compound  symmetry  system  theory  remark  result  experimental value
cubic GaBi  F-43m, No. 216  on the lattice of GaSb  SevenNet-0 (machine-learned potential)  -  polycrystalline P-wave velocity 3.079 km s⁻¹; vt (polycrystal) 1.166 km s⁻¹; ΘD (elastic) 126.6 K  -
cubic Mg2Si  -  -  SevenNet-l3i5 (machine-learned potential)  -  G_Hill 24.96 GPa; aggregate Young's modulus Y (VRH) 65.42 GPa; C11 90.84 GPa; C12 40.80 GPa; C44 24.93 GPa; Poisson's ratio (Voigt–Reuss–Hill average) 0.310  shear modulus 47.6 GPa (Voigt average from measured stiffnesses), Young's modulus 120 GPa (antifluorite), C11 121 GPa (300 K), C12 22 GPa, C44 46.4 GPa (300 K), Poisson's ratio 0.18
cubic MnTe  Fm-3m, No. 225  -  LDA  doubtful  DOS near EF (about ±0.2 eV) 0.875 states/eV per atom  -
tetragonal InGa2N3  I-4m2, No. 119  -2% uniaxial strain along [001]  PBEsol  -  lowest optical-branch frequency at the BZ center (negative for an imaginary mode) 124.0 1/cm  -
tetragonal ordered Sn0.5Si0.5C  I-42d, No. 122  -  PBE  -  formation enthalpy 0.28 eV atom⁻¹  -
monoclinic ordered Ga0.25Al0.75N  Pm, No. 6  -  GW (G₀W₀@PBE)  -  calculated electronic band gap 5.03 eV  Ga0.25Al0.75N (alloy, wurtzite, P63mc): band gap 5.25 eV (film, 300 K, deep-UV photoluminescence)
zinc-blende MgS  -  -  HSE03  -  calculated direct gap Eg,dir 4.305 eV  -
hexagonal diamond Sn  P63/mmc  -  r2SCAN  doubtful  DOS near EF (about ±0.2 eV) 0.021 states/eV per atom  -
rhombohedral InAlO3  R3c, No. 161  -  LAK  -  formation enthalpy -2.60 eV atom⁻¹  -
monoclinic ZrTi2CrC4  C2/m, No. 12  -  PBEsol  -  magnetic moment 0.15 μB/atom  -
tetragonal CrP  I4/mmm, No. 139  -  LDA  -  calculated electronic band gap 0.00 eV  -
phenacite-type Ge3N4  -  -0.5% biaxial strain in the (0001) plane  PBE  -  ε⊥ (normal to the (0001) plane) 0.240 %  -
rhombohedral ScLaBiFeO6  R3, No. 146  +1.5% uniaxial strain along [0001]  PBEsol  not the ground state  magnetic moment 0.50 μB/atom  -
tetragonal PtNi3Ge2Si2  P4mm, No. 99  -3% biaxial strain in the (001) plane  SevenNet-l3i5 (machine-learned potential)  -  atomic volume 12.9 Å³ per atom  -
orthorhombic YMn2GeC  Cmcm, No. 63  spins ferromagnetic  PBEsol  -  DOS near EF (about ±0.4 eV) 0.636 states/eV per atom; spin polarization near EF -4.36 %; highest spin magnetic moment among all atomic sites 1.158 Bohr magnetons  -
monoclinic ordered MnS0.8Se0.2  Cm, No. 8  -  PBEsol  -  density ρ 3.753 g/cc; avg. NN distance rNN 2.386 Å; a-axis lattice constant 13.01 Å; b lattice parameter 3.920 Å; c 9.611 Å; lattice angle β of the conventional cell 119.5 deg  -
orthorhombic FeP2  Pnnm, No. 58  on the lattice of FeAs2  PBEsol  doubtful: the gap is so narrow that the bands may be inverted  mh* (harmonic average over directions) 3.597 m₀  -
orthorhombic MnPtPdNi  Pmmm, No. 47  -  PET-OMat-S (machine-learned potential)  -  atomic volume 13.9 Å³ per atom  -
orthorhombic AlSb  Cmcm, No. 63  -3% uniaxial strain along [010]  r2SCAN+D3(BJ)+SOC  -  atomic volume 23.4 Å³ per atom  unstrained AlSb (F-43m): volume 28.86 Å³/atom (diffraction)
InGaSe2  P4/mmm  +1.5% biaxial strain in the (001) plane  PBE  -  DOS near EF (about ±0.2 eV) 0.403 states/eV per atom  -
HgZnSSe  R3m  -  optB88-vdW  without LO-TO splitting  highest-frequency Γ mode without LO–TO splitting 285 1/cm  -
cubic Ta3SiC4  P-43m, No. 215  +1.5% shear strain between [001] and [110]  PBEsol  -  calculated electronic band gap 0.00 eV  -
In2GaAlO6  R3  -1% uniaxial strain along [0001]  mBJ  -  calculated electronic band gap 4.15 eV  -
rhombohedral Mg2AsCl  R3m, No. 160  -  revPBE  doubtful: the gap is so narrow that the bands may be crossed or inverted  calculated direct gap Eg,dir 0.137 eV  -
normal spinel MgGa2O4  -  -1% biaxial strain in the (001) plane  HSE06@PBE  -  calculated direct gap Eg,dir 4.726 eV  -
Cs2PbF6  Fm-3m  on the lattice of Cs2GeF6  PBE+D3  -  G_Hill 8.15 GPa; aggregate Young's modulus Y (VRH) 22.14 GPa; C11 34.81 GPa; C12 21.41 GPa; C44 9.30 GPa  -
spinel ZnIn2O4  Fd-3m  +2.4% uniaxial strain along [001]  AM05  -  calculated direct gap Eg,dir 1.092 eV  -
orthorhombic BaSrZr2O6  Amm2, No. 38  -  HSE06@PBE  -  calculated electronic band gap 5.16 eV  -
orthorhombic ordered Sn0.375Si0.625  Cmm2, No. 35  -  GFN1-xTB (tight binding)  -  atomic volume 24.6 Å³ per atom  -
cubic MgO  Fm-3m, No. 225  -  PBEsol  -  calculated direct gap Eg,dir 4.621 eV  band gap 7.8 eV (direct)
NbW5IrPt  Pmm2  -  PBE  -  formation enthalpy -0.07 eV atom⁻¹  -
21R-SiC  R3m, No. 160  +4.5% shear strain between [0001] and [1-100]  Vashishta (force field)  -  strain energy per atom 8.020 meV per atom; shear stress 5.440 GPa  -